r2SCAN+rVV10 gives RbCoOBr₂ (Pbcm) a calculated bandgap of 0.83 eV.
r²SCAN gives NbW8Cr (R3m) an enthalpy of formation of 0.03 eV atom⁻¹.
r²SCAN predicts that rubidium monoxide (Rb₂O) (P6̄2m) has a calculated smallest direct band-gap energy Eg,dir of 2.23 eV.
GGA-PBE predicts that Y₂Hf₅O₁₃ (P1) has a crystallographic density Dx of 8.78 g cm⁻³, a decomposition energy ΔEd (compound minus competing phases) of 13 meV atom⁻¹ and an atomisation energy per atom of 7.55 eV atom⁻¹.
r²SCAN predicts that ZnNi₂F₆ (P4₂/mnm) has a magnetic moment of 0.00 Bohr magnetons per atom.
r2SCAN+D4 gives BiAsTeSe₂ (P2₁/c) an enthalpy of formation of -0.20 eV atom⁻¹.
GGA-PBE gives testibiopalladite (PdSbTe) a magnetic moment of 0.00 Bohr magnetons per atom.
r2SCAN+U predicts that cobalt tetrafluoride (CoF₄) (I4₁md) (remark: the magnetic order is undecided) has a largest local moment of 0.75 μ_B, a spontaneous magnetization of 0.21 T and an E(lowest non-FM order) − E(FM) of 0.1 meV per magnetic atom.
r2SCAN+rVV10 gives BaCaSb (I4/mmm) an average volume per atom of 37.2 Å3/atom.
r²SCAN gives YScNiAl₂ (C2/m) an enthalpy of formation of -0.49 eV atom⁻¹.
r²SCAN predicts that Tc₃Rh (P6₃/mmc) has an enthalpy of formation of -0.18 eV atom⁻¹.
r²SCAN gives Ag5Fe3Al2O10 (Pm) a calculated smallest direct band-gap energy Eg,dir of 1.03 eV.
r²SCAN gives Ba₂FeOsO₆ (P6₃mc) a crystallographic density Dx of 7.46 g cm⁻³, a decomposition energy ΔEd (compound minus competing phases) of -21 meV atom⁻¹ and an atomisation energy per atom of 5.60 eV atom⁻¹.
diffusion Monte Carlo on cohesion (with LDA's fixed nodes, against r2SCAN) gives T2-MgAl₂C₂ (P3̄m1) a change in cohesive energy on going from DFT to diffusion QMC of -0.09 eV atom⁻¹.
r²SCAN gives CeEuN₂ (P4/mmm) a modulus of rigidity (G) of 81 GPa and a Young's modulus of elasticity of 201 GPa.
RPBE against the same mixture predicts that Rb2WSe4 (Pnma) (compare: mixture) has a RPBE energy relative to the mixture of competing phases of -119 meV atom⁻¹.
G0W0 with spin-orbit coupling gives BaSrHf₂O₆ (I4̄2m) a calculated bandgap of 5.99 eV.
a study of an altermagnet's splitting in HSE06 (with r2SCAN's k-mesh correction) predicts that RbRu₂O₅F (I4₁md) (remark: from a coarse k-mesh) has an average altermagnetic spin splitting (HSE06) of 0.061 eV.
r2SCAN+U+rVV10 gives LiMnVCl₆ (P312) an enthalpy of formation of -1.67 eV atom⁻¹.
r²SCAN predicts that Mn₂Fe₂SiP (Pm) has a largest local moment of 3.12 μ_B, a spontaneous magnetization of 1.53 T, an unsigned degree of spin polarisation at EF of 46 % and an E(lowest non-FM order) − E(FM) of 65 meV per magnetic atom.
DD-r2SCANH with spin-orbit coupling gives LiScZrO₄ (Pmc2₁) a minimum direct energy gap less the fundamental gap with the dielectric-dependent hybrid DD-r²SCANH of 0.00 eV.
r2SCAN+U gives lithium iron silicate (Li₂FeSiO₄) (P2₁) a calculated bandgap of 2.98 eV.
vdW-DF-cx predicts that zavaritskite (BiOF) (P4/nmm) has an average volume per atom of 14.4 Å3/atom. Measurements on it find a volume of 14.66 Å³/atom (diffraction).
GGA-PBEsol predicts that Ta₂Ni₉Zn (P3̄m1) has a magnetic moment of 0.00 Bohr magnetons per atom.
HSE06 predicts that KSnSb (P6₃mc) has a calculated bandgap of 0.72 eV. In experiments on KSnSb (P63mc), the optical gap is 0.54 eV (from a Tauc plot for an indirect gap, at an unstated temperature, by diffuse reflectance).
r²SCAN gives tin(II) pyrophosphate (Sn₂P₂O₇) (I4₁md) an enthalpy of formation of -2.00 eV atom⁻¹.
r²SCAN predicts that Ca2TiRuO6 (P21/c) has an enthalpy of formation of -2.76 eV atom⁻¹.
r²SCAN predicts that V₂O(BO₃) (Pnma) has an enthalpy of formation of -2.57 eV atom⁻¹.
r²SCAN predicts that K₂CoH₅ (Cmcm) (no spin) has a crystallographic density Dx of 1.88 g cm⁻³ and an atomisation energy per atom of 2.33 eV atom⁻¹.
r²SCAN gives CuMn2SbO6 (R3) a crystallographic density Dx of 5.86 g cm⁻³, a decomposition energy ΔEd (compound minus competing phases) of 93 meV atom⁻¹ and an atomisation energy per atom of 4.58 eV atom⁻¹.
r2SCAN+rVV10 gives OsOCl₃ (P4₂/mnm) a crystallographic density Dx of 5.03 g cm⁻³, a decomposition energy ΔEd (compound minus competing phases) of -17 meV atom⁻¹ and an atomisation energy per atom of 3.89 eV atom⁻¹.
r2SCAN0 gives beta-beryllia a calculated smallest direct band-gap energy Eg,dir of 10.60 eV and a crystallographic density Dx of 2.97 g cm⁻³. Experimentally, it has a density of 2.69 g/cm³ (beta, tetragonal). Experimentally, BeO (wurtzite, P63mc) has a band gap of 10.6 eV.